formula	symmetry	system	measured	method	remark	result
Al$_{3}$GaS$_{4}$	I$\bar{4}$2m, #121	5 GPa	-	AM05	-	density of states within about 0.2 eV of the Fermi level 0.088 states/eV per atom
NbWS3Se	P3m1	+2% uniaxial strain along [11-20]	-	PBE+D3(BJ)	-	mean transverse strain -0.376 %
Co$_{2}$MnO$_{10}$Zn$_{7}$	P3m1, #156	-	-	PBE+U	-	volume 12.6 Å³/atom
GeO$_{8}$Si$_{3}$	Cmmm, #65	-	-	GW (G0W0 from PBE)	-	theoretical band gap 6.63 eV
CrSe	P6$_{3}$/mmc, #194	-	ordered moment = 2.9 μB (powder, for Cr, in the basal plane, neutron diffraction)	DFT (PBEsol)	not the ground state	density of states within about 0.2 eV of the Fermi level 0.730 states/eV per atom; mean Fermi velocity 3.366 10⁵ m/s; spin polarisation near the Fermi level 43.89 %; largest spin moment on one atom 3.082 μB
TaS2	-	sheet, +2% biaxial strain in its plane	-	PET-OMat-S (machine-learned potential)	-	lowest optical phonon at the zone centre (negative if imaginary) 210.1 cm⁻¹
rock-salt ClLi	Fm$\bar{3}$m, #225	[001] axis strained uniaxially by +0.8%	unstrained ClLi (Fm-3m): band gap = 9.4 eV	GW (G0W0 from PBE)	-	theoretical smallest direct gap 9.033 eV
Pt$_{2}$STe	-	2D sheet, uniaxial Δa/a$_{0}$ = +1%, with a the shortest lattice vector	-	DFT (PBEsol)	-	theoretical band gap 0.00 eV
Ag$_{2}$GeIn$_{2}$S$_{6}$	Cc, #9	+3.38% shear, axes [010] and [001]	unstrained Ag2GeIn2S6 (monoclinic, Cc): band gap = 2.3 eV	HSEsol	-	theoretical smallest direct gap 1.836 eV
Ge$_{4}$SSe$_{2}$Te	Pm, #6	[100] axis strained uniaxially by -0.75%	-	r2SCAN+rVV10	-	longest distance from Se to its first shell of neighbours 2.574 Å; mean transverse strain 0.197 %
PtNiSi	F-43m	at 10 GPa	-	DFT (PBEsol)	without LO-TO splitting	top optical phonon 307 cm-1
AsCrPt	P$\bar{6}$2m, #189	-	-	r2SCAN meta-GGA	doubtful	density of states within about 0.2 eV of the Fermi level 0.245 states/eV per atom; spin polarisation near the Fermi level -3.86 %
TaNbO5	P1	P1 order with 67% unlike pairs	-	DFT (PBE)	doubtful: the cells may differ in a second way, such as a distortion that only some of them made, so their differences needn't come from the stated change	volume 14.2 Å³/atom
Nb	Im$\bar{3}$m, #229	-	volume = 18.07 Å³/atom (diffraction)	GFN1-xTB (tight binding)	-	volume 19.1 Å³/atom
beta-O$_{7}$Si$_{2}$Y$_{2}$	C2/m, #12	-	-	DFT (PBE)	-	theoretical smallest direct gap 4.871 eV
In$_{4}$SSe$_{3}$	P$\bar{6}$m2, #187	-	-	PBE+D3(BJ)	-	density 5.351 g/cm³; mean distance to the nearest neighbour 2.624 Å; lattice constant a 3.988 Å; lattice constant c 32.82 Å
MnP-type NiSi	-	+0.8% biaxial strain parallel to (001)	-	DFT (PBEsol)	-	density of states within about 0.2 eV of the Fermi level 0.249 states/eV per atom; energy relative to the unstrained cell 1.315 meV/atom; mean in-plane stress, positive in tension 2.392 GPa
MgO$_{3}$Si	C2/m, #12	uniaxial strain ∥ [010]: +2.25%, transverse dimensions constant	unstrained MgO3Si (R-3): highest zone-centre phonon = 802 cm⁻¹ (powder, 293 K, Raman spectroscopy)	rigid-ion Morse (force field)	without LO-TO splitting	top optical phonon 910 cm-1
Ga4Al2N5P	P3m1	+2.4% biaxial strain in the (0001) plane	-	DFT (PBE)	-	strain normal to the (0001) plane -1.228 %
CoIrSi$_{2}$	P2$_{1}$, #4	+2.4% biaxial strain parallel to (001)	-	DFT (PBEsol)	-	volume 12.3 Å³/atom
R8 Si	-	7.5 GPa	Si (Fd-3m) at ambient pressure: volume = 20.02 Å³/atom (298 K, diffraction)	PET-OMAD-S (machine-learned potential)	-	volume 16.3 Å³/atom
CuZn	R$\bar{3}$m, #166	+0.75% biaxial strain parallel to (0001)	-	MACE-MPA-0 (machine-learned potential)	-	energy relative to the unstrained cell 0.849 meV/atom; mean in-plane stress, positive in tension 1.361 GPa
Li$_{2}$Na$_{2}$OSe	R3m, #160	3 GPa	-	DFT (PBE)	-	theoretical band gap 1.85 eV
GaIn$_{3}$SSe$_{3}$	-	2D sheet, biaxially strained in plane by -0.75%	-	r2SCAN meta-GGA	-	mean electron mass 0.24 m_e